Compound & Space group & Functional & Remark & V/N [Å³ per atom] & measured \\
\hline
ordered Na0.5Li0.5Cl & P4/mmm & r²SCAN & - & 19.6 & - \\
α-ZrSi & Pnma & MACE-MPA-0 (machine-learned potential) & - & 17.6 & volume = 17.41 Å³/atom (diffraction) \\
GaAlPSb & R3m & LDA & - & 23.9 & - \\
W3Pd3Si2Ge & P-6 & LDA & - & 14.2 & - \\
Ga2Al2N2AsP & P2 & PBE & - & 16.0 & - \\
luzonite-type In0.25Ga0.75P & - & GFN1-xTB (tight binding) & - & 23.1 & - \\
Ta2NbW3C5 & P1 & r²SCAN & - & 11.6 & - \\
ordered Cd0.75Hg0.25Se & P-43m & WC & - & 28.6 & - \\
Nb2S5 & Pmmn & PET-OMAD-S (machine-learned potential) & - & 24.8 & - \\
Zn6Te2SSe3 & C2 & PBE+D3 & - & 24.2 & - \\
CdTaVO6 & Cm & PBEsol & - & 12.5 & - \\
TaV2C3 & P-62c & PET-OMat-S (machine-learned potential) & - & 10.0 & - \\
FeCu3 & P4/mmm & SevenNet-l3i5 (machine-learned potential) & - & 12.0 & - \\
Ga3PAs2 & P3m1 & PBEsol & - & 21.8 & - \\
Rb4IrCuC4 & P-3m1 & MACE-MPA-0 (machine-learned potential) & - & 26.1 & - \\
La2Co2O3Se2 & I4/mmm & PBEsol & not the ground state & 16.0 & volume = 16.73 Å³/atom (10 K, diffraction) \\
rock-salt SrSe & Fm-3m & PET-OMAD-S (machine-learned potential) & - & 29.7 & volume = 30.23 Å³/atom (diffraction) \\
γ-PtBi2 & - & PBE & - & 27.1 & PtBi2 (Pa-3): volume = 25.09 Å³/atom (diffraction) \\
MgCu2 & I41/amd & PBEsol & - & 13.9 & MgCu2 (Fd-3m): volume = 14.42 Å³/atom (diffraction) \\
CdP2 & I4122 & PBEsol & - & 21.6 & CdP2 (Pna21): volume = 23.07 Å³/atom (diffraction) \\
CrFe2 & Fmmm & PET-OMat-S (machine-learned potential) & not the ground state & 11.4 & - \\
Ge & - & LDA & - & 22.2 & volume = 22.63 Å³/atom (298 K, diffraction) \\
CeFeCoP2 & I-4m2 & PET-OMat-S (machine-learned potential) & - & 14.9 & - \\
CdZnGeO4 & Pmma & PBE & - & 12.2 & - \\